{"formula": "MoNi", "case": "(110) film, about 11 Å thick ({100} on the underlying cubic axes), with Ag for the outermost Ni", "xc": "PBE", "work function φ [eV]": 4.7}
{"formula": "rhombohedral TiAlO3", "sg": "R3c, No. 161", "xc": "AM05", "net spin moment [Bohr magnetons per atom]": 0.2}
{"formula": "monoclinic Pb5S4Se", "sg": "C2/m, No. 12", "case": "neutral V_S (site 2 of 2), 30-atom cell", "xc": "optB86b-vdW", "computed energy separation between the highest filled and lowest empty states [eV]": 0.237}
{"formula": "rock salt CdS", "case": "Zn_Cd, 1 in 16", "xc": "PBEsol", "substitutional energy [eV]": 0.1}
{"formula": "trigonal Hg3Zn3S5Se", "sg": "P3m1, No. 156", "case": "In_Zn (site 3 of 3), 1 in 9", "xc": "TPSS", "remark": "doubtful: it includes the strain energy of another functional's geometry", "substitutional energy [eV]": 0.9}
{"formula": "trigonal CdHgZn2S4 (11-20)", "sg": "P3m1, No. 156", "case": "9.8 Å film", "xc": "PBE", "conduction band minimum below the vacuum level [eV]": 4.2}
{"formula": "monoclinic BiSb3Te6", "sg": "Cm, No. 8", "case": "two-dimensional structure, 1 layer", "xc": "HSEsol", "computed lowest direct bandgap [eV]": 1.228, "lab value": "bulk BiSb3Te6 (alloy, R-3m): band gap 0.17 eV (FTIR absorption edge)"}
{"formula": "monoclinic Mg4S3Te", "sg": "Pm, No. 6", "xc": "PBEsol", "average electronic part of the relative permittivity": 4.666, "directionally averaged long-wavelength refractive index": 2.160}